First-principles data

PBEsol run on Suzuki-type MgLi6Cl8 (Fm-3m, No. 225) finished: length of lattice vector a = 10.19 Å
PBEsol run on Ba3ZrNb2O9 (P-3m1), Bi substituting for Nb, 25% Bi finished: length of lattice vector a = 5.873 Å, cell parameter along the c axis = 7.307 Å, average distance from the impurity site to the 6 nearest atoms = 2.316 Å, volume change per atom = 4.954 %
PBE+D3(BJ) run on ordered W0.25Mo0.75S2 (Pmm2, No. 25) finished: length of lattice vector a = 3.150 Å, b = 12.09 Å, cell parameter along the c axis = 5.456 Å
r²SCAN run on K2WO4 (P-1), Mo substituting for W, 1 in 4 finished: length of lattice vector a = 6.082 Å, b = 6.898 Å, cell parameter along the c axis = 7.535 Å, average distance from the impurity site to the 4 nearest atoms = 1.774 Å, volume change per atom = -0.320 %
PBEsol run on Sn3GeO8 (Pmmm), N substituting for O (site 4 of 4), 1 in 16 finished: length of lattice vector a = 3.154 Å, b = 6.624 Å, cell parameter along the c axis = 6.689 Å, average distance from the impurity site to the 3 nearest atoms = 2.063 Å, volume change per atom = 0.867 %
PBE+D3(BJ) run on CdHgBr4 (P-4m2), under +2% of biaxial strain in the (001) plane finished: length of lattice vector a = 4.257 Å, cell parameter along the c axis = 11.05 Å
PBE run on CsKF2 (P4/mmm), Sr substituting for Cs, 1 in 8 finished: length of lattice vector a = 4.134 Å, cell parameter along the c axis = 5.819 Å, average distance from the impurity site to the 6 nearest atoms = 2.485 Å, volume change per atom = -0.137 %
PBE+D3(BJ) run on TaMoS2Se2 (P3m1, No. 156), As substitutional on S (As_{S}) (next to 3 Ta), site fraction 1/8 finished: length of lattice vector a = 3.291 Å, cell parameter along the c axis = 12.38 Å, average distance from the impurity site to the 3 nearest atoms = 2.575 Å, volume change per atom = 0.382 %
PBEsol run on Si3C2Ge (Imm2) finished: length of lattice vector a = 3.130 Å, b = 10.28 Å, cell parameter along the c axis = 4.853 Å
r²SCAN run on WMo2 intermetallic (P-3m1, No. 164) finished: length of lattice vector a = 4.471 Å, cell parameter along the c axis = 2.737 Å
PBE run on orthorhombic zinc silicon nitride, Ga substitutional on Si (Ga_{Si}), site fraction 1/8 finished: length of lattice vector a = 5.325 Å, b = 6.333 Å, cell parameter along the c axis = 5.096 Å, average distance from the impurity site to the 4 nearest atoms = 1.928 Å, volume change per atom = 1.793 %
PBEsol run on In2Ga4PAs5 (Pmm2), Al substituting for Ga (next to 3 As and 1 P), 1 in 8 finished: length of lattice vector a = 4.077 Å, b = 12.22 Å, cell parameter along the c axis = 5.767 Å, average distance from the impurity site to the 4 nearest atoms = 2.440 Å, volume change per atom = 0.040 %
PBE run on wurtzite GaAs (P63mc) finished: length of lattice vector a = 4.066 Å, cell parameter along the c axis = 6.698 Å [measured: a = 3.989, c = 6.564 Å (powder)]
r²SCAN run on ordered In0.5Ga0.5S0.5Se0.5, 2D sheet finished: length of lattice vector a = 3.821 Å, ⟨dNN⟩ = 2.497 Å, vertical distance between the top and bottom atoms = 4.966 Å, mean separation ⟨d⟩ between gallium and its 4 closest neighbors = 2.519 Å
PBE run on NiAs2O6 (P-31m, No. 162) finished: length of lattice vector a = 4.851 Å, cell parameter along the c axis = 4.482 Å [measured: a = 4.758, c = 4.435 Å (neutron powder diffraction)]
PBEsol run on Sn3CGe2 (F222, No. 22) finished: length of lattice vector a = 5.729 Å, b = 5.731 Å, cell parameter along the c axis = 17.42 Å, mass density = 5.962 g/cm^3, ⟨dNN⟩ = 2.453 Å, mean separation ⟨d⟩ between tin and its 4 closest neighbors = 2.499 Å